According to PBEsol, ZnTe (space group Cmcm, no. 63) has a density of 6.997 g/cm^3, a mean nearest-neighbour (NN) spacing of 2.838 Å, a unit-cell parameter a of 3.991 Å, a length of lattice vector b of 6.949 Å, a unit-cell edge length c of 6.604 Å and an average Zn-site bond length (8 nearest neighbors) of 2.955 Å. Experimentally, ZnTe (zincblende, F-43m) has a density of 5.639 g/cm³. At the PBE level, SnTiPbBaO6 (space group F-43m, no. 216) ([001] axis strained uniaxially by +2.4%) shows a density of 7.372 g/cm^3, a mean nearest-neighbour (NN) spacing of 2.173 Å, a shortest O nearest-neighbour distance of 1.970 Å, a longest center-to-vertex distance in the O coordination polyhedron of 2.131 Å and a mean transverse normal strain of -0.645 %. At the PBE level, ZnLi6Cl8 (space group Fm-3m, no. 225) shows a density of 2.360 g/cm^3, a mean nearest-neighbour (NN) spacing of 2.534 Å, a unit-cell parameter a of 10.32 Å and an average Zn-site bond length (6 nearest neighbors) of 2.482 Å. According to PBEsol, B20 MnSi has a density of 6.171 g/cm^3, a mean nearest-neighbour (NN) spacing of 2.259 Å, a unit-cell parameter a of 4.471 Å and an average Si-site bond length (13 nearest neighbors) of 2.567 Å. In the lab, it shows a density of 5.88 g/cm³ and a = 4.556 Å (diffraction). At the r2SCAN level, SnNi4Hf (space group F-43m, no. 216) (-2% (001) biaxial strain) shows a density of 11.25 g/cm^3, a mean nearest-neighbour (NN) spacing of 2.508 Å, a shortest Hf nearest-neighbour distance of 2.791 Å, a longest center-to-vertex distance in the Hf coordination polyhedron of 2.944 Å and a relative change in the (001) interplanar spacing of 2.333 %. At the PBE level, HfGe2SiO8 (space group C2, no. 5) shows a density of 3.690 g/cm^3, a mean nearest-neighbour (NN) spacing of 1.720 Å, a unit-cell parameter a of 7.572 Å, a length of lattice vector b of 7.536 Å, a unit-cell edge length c of 7.569 Å and a β (conventional cell) of 90.39 °. At the PBE level, Ti2PN (space group P4/mmm, no. 123) shows a density of 4.602 g/cm^3, a mean nearest-neighbour (NN) spacing of 2.329 Å, a unit-cell parameter a of 3.293 Å, a unit-cell edge length c of 4.681 Å and an average Ti-site bond length (6 nearest neighbors) of 2.333 Å. At the PBE+D3(BJ) level, AuAgLi3Cl5 (space group Imm2, no. 44) shows a density of 4.549 g/cm^3, a mean nearest-neighbour (NN) spacing of 2.510 Å, a unit-cell parameter a of 3.651 Å, a length of lattice vector b of 5.029 Å, a unit-cell edge length c of 20.00 Å and a Cl-site bond distance averaged over the first neighbor shell of 2.544 Å. According to PBE, Ni2SrSb2 (space group P-4m2, no. 115) has a density of 6.659 g/cm^3, a mean nearest-neighbour (NN) spacing of 2.681 Å, a unit-cell parameter a of 3.510 Å, a unit-cell edge length c of 9.077 Å and an average Ni-site bond length (5 nearest neighbors) of 2.653 Å. At the PBEsol level, Au (space group Fm-3m) (+0.8% biaxial strain in the (001) plane) shows a density of 19.23 g/cm^3, a mean nearest-neighbour (NN) spacing of 2.876 Å, a shortest Au nearest-neighbour distance of 2.876 Å, a longest center-to-vertex distance in the Au coordination polyhedron of 2.908 Å and a relative change in the (001) interplanar spacing of -1.454 %. As measured, unstrained Au (fcc, Fm-3m) has a density of 19.29 g/cm³ (273 K). According to PBE, WCrN2 (space group P63/mmc, no. 194) (remark: doubtful) has a density of 11.74 g/cm^3, a mean nearest-neighbour (NN) spacing of 2.108 Å, a unit-cell parameter a of 2.829 Å, a unit-cell edge length c of 10.78 Å and an average W-site bond length (6 nearest neighbors) of 2.134 Å. According to PBEsol, NbMo3C2N2 (space group Pmm2) has a density of 8.819 g/cm^3, a mean nearest-neighbour (NN) spacing of 2.170 Å, a unit-cell parameter a of 2.898 Å, a length of lattice vector b of 5.614 Å, a unit-cell edge length c of 5.009 Å and an average Mo-site bond length (6 nearest neighbors) of 2.176 Å. At the r2SCAN level, NbHf3O8 (space group Cmmm, no. 65) shows a density of 9.921 g/cm^3, a mean nearest-neighbour (NN) spacing of 2.170 Å, a unit-cell parameter a of 7.116 Å, a length of lattice vector b of 10.03 Å, a unit-cell edge length c of 3.547 Å and an average Nb-site bond length (8 nearest neighbors) of 2.166 Å. According to PBEsol, MnCoPtPd (space group Pmmm) has a density of 13.02 g/cm^3, a mean nearest-neighbour (NN) spacing of 2.644 Å, a unit-cell parameter a of 3.689 Å, a length of lattice vector b of 3.788 Å, a unit-cell edge length c of 3.790 Å and an average Pd-site bond length (12 nearest neighbors) of 2.656 Å. According to rev-vdW-DF2, Mo4Se5Te3 (space group Pm) has a density of 7.166 g/cm^3, a mean nearest-neighbour (NN) spacing of 2.588 Å, a unit-cell parameter a of 5.858 Å, a length of lattice vector b of 3.390 Å, a unit-cell edge length c of 13.56 Å and a β (conventional cell) of 90.83 °. At the PBEsol level, InB3P4 (space group P-43m, no. 215) shows a density of 3.852 g/cm^3, a mean nearest-neighbour (NN) spacing of 2.089 Å, a unit-cell parameter a of 4.889 Å and an average B-site bond length (4 nearest neighbors) of 2.053 Å. According to PBE+D3(BJ), ordered SbCl1.5Br1.5 (space group Pm, no. 6) has a density of 3.695 g/cm^3, a mean nearest-neighbour (NN) spacing of 2.747 Å, a unit-cell parameter a of 6.590 Å, a length of lattice vector b of 7.067 Å, a unit-cell edge length c of 11.38 Å and a β (conventional cell) of 90.92 °. At the PBE+D3(BJ) level, InSe (space group P63/mmc, no. 194) shows a density of 6.423 g/cm^3, a mean nearest-neighbour (NN) spacing of 2.934 Å, a unit-cell parameter a of 3.993 Å, a unit-cell edge length c of 7.257 Å and a minimum distance from In to any other atom of 2.934 Å. Experimentally, InSe (phase not stated) has a density of 5.55 g/cm³. At the rVV10 level, SnO (space group P63mc, no. 186) shows a density of 5.413 g/cm^3, a mean nearest-neighbour (NN) spacing of 2.241 Å, a unit-cell parameter a of 4.140 Å, a unit-cell edge length c of 5.569 Å and a minimum distance from Sn to any other atom of 2.241 Å. Experimentally, SnO (cubic or tetragonal) has a density of 6.446 g/cm³. At the rev-vdW-DF2 level, BAs (space group P-6m2, no. 187) shows a density of 3.888 g/cm^3, a mean nearest-neighbour (NN) spacing of 1.956 Å, a unit-cell parameter a of 3.388 Å, a unit-cell edge length c of 7.366 Å and an average As-site bond length (3 nearest neighbors) of 1.956 Å. In experiments on BAs (zincblende, F-43m), the density is 5.22 g/cm³ (300 K). According to PBEsol, ZrSi3O8 (space group P2/m, no. 10) has a density of 4.653 g/cm^3, a mean nearest-neighbour (NN) spacing of 1.819 Å, a unit-cell parameter a of 4.340 Å, a length of lattice vector b of 2.815 Å, a unit-cell edge length c of 8.865 Å and a β (conventional cell) of 90.14 °. At the PBEsol level, AgSc2KS4 (space group P2/m, no. 10) shows a density of 3.704 g/cm^3, a mean nearest-neighbour (NN) spacing of 2.630 Å, a unit-cell parameter a of 6.445 Å, a length of lattice vector b of 3.692 Å, a unit-cell edge length c of 6.885 Å and a β (conventional cell) of 92.03 °. According to PBE, Ag2Hg3Cl4Br (space group R3m) has a density of 4.918 g/cm^3, a mean nearest-neighbour (NN) spacing of 2.686 Å, a unit-cell parameter a of 4.229 Å, a unit-cell edge length c of 67.97 Å and an average Hg-site bond length (4 nearest neighbors) of 3.163 Å. At the r2SCAN level, AlSc2BiO6 (space group R3, no. 146) shows a density of 5.853 g/cm^3, a mean nearest-neighbour (NN) spacing of 2.004 Å, a unit-cell parameter a of 5.356 Å, a unit-cell edge length c of 14.45 Å and a Sc-site bond distance averaged over the first neighbor shell of 2.106 Å.